Computed values

At the PBEsol level, Co4Ni4N in I4/mmm (+3.6% uniaxial strain along [001]) shows a lattice constant a of 4.938 Å, a lattice constant c of 7.455 Å, a density of 8.853 g/cm³, a mean distance to the nearest neighbour of 1.989 Å, a shortest distance from Ni to its first shell of neighbours of 1.906 Å and a longest distance from Ni to its first shell of neighbours of 2.555 Å.
When unstrained ZrSiS (tetragonal PbFCl-type, P4/nmm) is measured, the highest zone-centre phonon is 347 cm⁻¹ (single crystal, 300 K, Raman spectroscopy). According to r²SCAN, ZrSiS in P4/nmm, #129 (-2% biaxial strain parallel to (110)) (remark: without LO-TO splitting) has a highest zone-center phonon of 390 cm-1.
At the HISS level, Al<sub>3</sub>MgBa in I-4m2, #119 shows a bulk modulus of 49 GPa.
At the r²SCAN level, AlFeLa<sub>2</sub>O<sub>6</sub> in C2/m, #12 (+2% biaxial strain parallel to (001)) (remark: doubtful) shows an electron effective mass of 2.60 m_e.